{"formula": "CsGeBrI2", "sg": "#8", "xc": "DFT (PBEsol)", "S-wave velocity of the polycrystalline material [km s⁻¹]": 1.308, "θ_D from the mean sound velocity [K]": 127.4}
{"formula": "LaWAs3", "sg": "#167", "xc": "DFT (PBEsol)", "volumetric mass density [g/cm3]": 8.191, "average nearest-neighbor distance [Å]": 2.599, "cell parameter a [Å]": 7.234, "c-axis length [Å]": 14.69, "average distance from the As site to its 2 nearest neighbors [Å]": 2.500}
{"formula": "Ga2AlN3", "sg": "#156", "xc": "MACE-MPA-0 (machine-learned potential)", "K_0 [GPa]": 162}
{"formula": "ordered TaAs0.5P0.5", "sg": "#187", "case": "+1% uniaxial strain along [11-20]", "xc": "DFT (PBE)", "DOS within ~0.2 eV of E_F [states/eV per atom]": 0.161}
{"formula": "ZrCo6Ge6", "sg": "#191", "xc": "r2SCAN meta-GGA", "ΔH_f [eV atom⁻¹]": -0.21}
{"formula": "CdI2-type hafnium disulfide", "xc": "GW (G0W0@PBE)", "calculated lowest direct bandgap [eV]": 2.706}
{"formula": "RuNiSi2", "sg": "#123", "case": "at 3 GPa", "xc": "r2SCAN meta-GGA", "cell volume per atom [A^3/atom]": 11.5}
{"formula": "thortveitite-type manganese pyrophosphate", "case": "+0.5% biaxial strain in the (100) plane", "xc": "AM05", "cell volume per atom [A^3/atom]": 11.4, "lab value": "unstrained Mn2P2O7 (C2/m): volume = 11.45 Å³/atom (diffraction)"}